DFT results

SmSb2O4Br in No. 123 by MACE-MPA-0 (machine-learned potential) -> E_f -2.10 eV per atom
InGaS2 in C2 by GGA-PBEsol -> density 3.987 g/cc, average distance from each atom to its closest neighbor 2.444 Å, unit-cell edge length a 10.66 Å, b-axis lattice constant 5.936 Å, unit-cell parameter c 7.031 Å, β angle of the conventional unit cell 111.4 °
Zn2GeO4 in No. 65 by GGA-PBEsol -> average volume per atom 10.4 A^3/atom [measured: Zn2GeO4 (R-3): volume 13.41 Å³/atom (diffraction)]
AlInCaGe2 in No. 156 by GGA-PBEsol -> DOS within ~0.2 eV of E_F 0.131 states/eV per atom, Hill shear modulus 32.39 GPa, E_VRH 81.21 GPa, C11 111.6 GPa, C12 42.01 GPa, C13 28.96 GPa
Ag3NaBr3I in No. 8 by r²SCAN -> density 4.530 g/cc, average distance from each atom to its closest neighbor 2.733 Å, unit-cell edge length a 8.927 Å, b-axis lattice constant 9.158 Å, unit-cell parameter c 7.686 Å, β angle of the conventional unit cell 123.7 °
Ni3Sn in I4/mmm, -3% biaxial strain in the (110) plane by GGA-PBEsol -> DOS within ~0.2 eV of E_F 0.648 states/eV per atom, avg. Fermi velocity v_F 4.090 10⁵ m/s, E_strain 19.25 meV per atom, direction-averaged in-plane stress σ_ip (positive for tension) -7.747 GPa
InAg2BO4 in No. 82 by r²SCAN -> E_f -1.32 eV per atom
GaMo4C2As in No. 187 by HSE (remark: doubtful: it includes the strain energy of another functional's geometry) -> E_f -0.10 eV per atom